Calculations on bixbyite diindium trioxide (Ia-3, cubic) with BLYP yield a mean atomic volume of 14.1 A^3/atom. Measurements on it find a volume of 12.94 Å³/atom (diffraction).